{"compound": "2H-SnS₂", "method": "PBEsol on HSE06 bands+SOC", "orientation-averaged electron mobility at 300 K [cm² V⁻¹ s⁻¹]": 54.76, "ab-plane electron mobility μe at T = 300 K [cm² V⁻¹ s⁻¹]": 64.64, "μn (∥ c, T = 300 K) [cm² V⁻¹ s⁻¹]": 35.02, "electron mobility μe in the loading direction at T = 300 K [cm² V⁻¹ s⁻¹]": 64.64, "average electron mobility perpendicular to the stress at 300 K [cm² V⁻¹ s⁻¹]": 49.83, "expt.": "electron mobility = 51.5 cm²/(V s) (295 K, Hall mobility, highest value in a review's table), electron mobility = 46 cm²/(V s) (single crystal, 298 K, n-type, vapor transport, annealed 500 C in <1 atm sulfur)"}
{"compound": "Fr₂KScI₆", "space_group": "Fm3̄m, No. 225", "method": "DFT (r2SCAN)", "calculated band-gap energy [eV]": 2.72}
{"compound": "ordered BeS₀.₅Se₀.₅", "space_group": "I4̄2d, No. 122", "method": "mTASK", "harmonic average of the effective mass of holes over crystal directions [m_e]": 0.561}
{"compound": "TiP-type ZrAs", "system": "P = 10 GPa", "method": "PET-OMAD-S (machine-learned potential)", "atomic volume [Å3/atom]": 18.5, "expt.": "ZrAs (P63/mmc) at ambient pressure: volume = 20.16 Å³/atom (diffraction)"}
{"compound": "CsRbMg₃SiAs₄", "space_group": "P2, No. 3", "method": "PET-OMat-S (machine-learned potential)", "S-wave velocity of the polycrystalline material [km/s]": 2.002, "elastic-constant Debye temperature TD [K]": 215.3}
{"compound": "MnPb₂", "space_group": "I4/mcm, No. 140", "system": "strained +1.5% in shear between [110] and [001]", "method": "optB86b-vdW", "electronic DOS in a window of about ±0.2 eV centered on the Fermi energy [states/eV per atom]": 0.702, "maximum spin magnetic moment on a single atom [Bohr magnetons]": 3.583}
{"compound": "AgLi₂PS₄", "space_group": "I4̄2m, No. 121", "system": "strained +4.5% in shear between [100] and [001]", "method": "PET-OMat-S (machine-learned potential)", "energy difference ΔE with respect to the unstrained lattice [meV atom⁻¹]": 2.274, "stress in shear [GPa]": 0.786}
{"compound": "Ta₂TiMoSi₄", "space_group": "Pmm2, No. 25", "method": "HISS", "electronic DOS in a window of about ±0.2 eV centered on the Fermi energy [states/eV per atom]": 0.302}